Ga2AlBN4 (Pm), -3% biaxial strain in the (001) plane, other dimensions held
functional: DFT (LDA)
ΔE vs. the undeformed cell: 31.00 meV per atom
mean in-plane stress σ$_{∥}$ (positive = tensile): -18.64 GPa

PbSi$_{3}$C$_{4}$ (Cm), on the lattice of SnSi3C4
functional: DFT-PBE
hole eff. mass (directional harmonic avg.): 0.671 m0

ScAlO$_{3}$ (C2/c)
functional: GW (G₀W₀@PBEsol)
calculated E$_{gap}$: 6.4 eV

ZrTiN$_{2}$ (P4/mmm)
functional: MS2
E$_{f}$: -1.8 eV/atom

Cd5S4Te (I4/m)
functional: DFT-PBEsol
E$_{f}$: -0.5 eV/atom

TiCr3Al2C2 (P3m1)
functional: r²SCAN+rVV10
remark: doubtful: it includes the strain energy of another functional's geometry
E$_{f}$: -0.3 eV/atom

rock salt SiC (Fm$\bar{3}$m)
functional: DFT-PBEsol
density of states within about 0.2 eV of the Fermi energy: 0.142 states/eV per atom
energy relative to the P63mc phase: 661.0 meV per atom

Mo$_{2}$SeTe$_{3}$ (P3m1)
functional: LDA (VWN)
calculated E$_{gap}$: 0.6 eV

SnGeRhVSe6, sheet
functional: optB86b-vdW
remark: doubtful
ionisation energy: 4.6 eV

AlIn (P4/mmm)
functional: DFT (r2SCAN)
remark: without LO-TO splitting
highest phonon wavenumber at q = 0 (without LO–TO splitting): 213 cm-1

TiN
functional: GFN1-xTB (tight binding)
average volume per atom: 9 A^3/atom
lab value: volume 9.51 Å³/atom (diffraction)

Cd$_{3}$ZnS$_{3}$Se (R3m), +2.4% biaxial strain in the (10-10) plane
functional: PET-OMat-S+D3(BJ) (machine-learned potential)
min. optical phonon freq. at Γ (imag. as negative): 47.98 cm-1

willemite-II Si3N4 (I-43d), -3% uniaxial strain along [001]
functional: PBE+D3(BJ)
calculated lowest direct bandgap: 4.178 eV
lab value: unstrained Si3N4 (γ, spinel, Fd-3m): band gap 5.05 eV (direct)

HfTiN$_{2}$ (P4/mmm)
functional: DFT (r2SCAN)
remark: without LO-TO splitting
highest phonon wavenumber at q = 0 (without LO–TO splitting): 566 cm-1

Ti7IrSi8 (Pm)
functional: DFT-PBEsol
E$_{f}$: -0.8 eV/atom

Pb$_{2}$HfSnO$_{6}$ (Pmm2)
functional: DFT-PBEsol
ρ: 9.630 g/cm³
average nearest-neighbor distance ⟨d$_{NN}$⟩: 2.128 Å
a-axis lattice constant: 4.102 Å
unit-cell edge length b: 8.154 Å
c lattice constant: 4.164 Å
average of the 5 shortest interatomic distances from the Hf site: 2.055 Å